We ran revPBE+D3(BJ) on the (101̄0) wurtzite GaN surface (8.4 Å slab) and found that its valence band maximum below the vacuum level is 5.53 eV. As measured, GaN (P63mc) has an ionisation energy of 7.5 eV (p-type; sum of electron affinity and band gap).

We ran PW91 on a sheet of Hf2ZrSe3S3 and found that its valence band maximum below the vacuum level is 6.02 eV.

We ran DFT (PBE) on the (10-10) surface of RbMnBr3 (P63/mmc) (19.8 Å film) and found that its valence band maximum below the vacuum level is 4.64 eV.

When a two-dimensional (2D) nanosheet of monoclinic ZrSn₃S₈ (No. 10) (1L) is calculated with PBE+D3(BJ), the valence band maximum below the vacuum level is 6.58 eV.

We ran DFT (LDA) on a two-dimensional (2D) nanosheet of 2H-GaS (1L) and found that its valence band maximum below the vacuum level is 6.31 eV. Experiment gives GaS (P63/mmc) an ionisation energy of 6.5 eV (ultraviolet photoemission in ultrahigh vacuum).

We ran DFT (PBEsol) on the (101̄0) trigonal Mg₂ZnO₃ surface (No. 164) (5.2 Å slab) and found that its valence band maximum below the vacuum level is 5.59 eV.

We ran HSE06@PBE on a two-dimensional (2D) nanosheet of 2H-MoTe₂ (3L) and found that its valence band maximum below the vacuum level is 4.86 eV. Experimentally, MoTe2 (P63/mmc) has an ionisation energy of 4.9 eV ((0001) face, photoemission).

When a two-dimensional (2D) nanosheet of monoclinic ordered Sb₂S₀.₅SeTe₁.₅ (No. 8) (2L) is calculated with HSEsol (remark: doubtful), the valence band maximum below the vacuum level is 4.65 eV.

We ran DFT (LDA) on the (112̄0) trigonal Ga₂AlAs₂Sb surface (No. 156) (8.2 Å slab) and found that its valence band maximum below the vacuum level is 5.12 eV.

We ran DFT (r2SCAN) on the (001) tetragonal ordered Ge₀.₅Si₀.₅O₂ surface (No. 113) (16.7 Å slab) and found that its valence band maximum below the vacuum level is 6.71 eV.

We ran DFT (PBE) on the (100) facet of argutite (GeO₂) (6.7 Å slab) and found that its valence band maximum below the vacuum level is 8.44 eV.

When the (112̄0) lonsdaleite Ge surface (16.2 Å thick hydrogen-passivated film) is calculated with revPBE, the valence band maximum below the vacuum level is 4.26 eV.

We ran DFT (PBE) on the (0001) surface of In2S3 (R-3c) (8.9 Å film) and found that its valence band maximum below the vacuum level is 6.85 eV.

When a two-dimensional (2D) nanosheet of rhombohedral GeBi₂Te₄ (No. 166) (2L) is calculated with r²SCAN+rVV10, the valence band maximum below the vacuum level is 5.02 eV.

We ran DFT (LDA) on a two-dimensional (2D) nanosheet of orthorhombic ordered SnS₀.₅Se₀.₅ (No. 38) (3L) (remark: doubtful) and found that its valence band maximum below the vacuum level is 4.58 eV.

When the (111) antifluorite Li₂Se surface (13.7 Å slab) is calculated with PBE0@PBE, the valence band maximum below the vacuum level is 5.55 eV.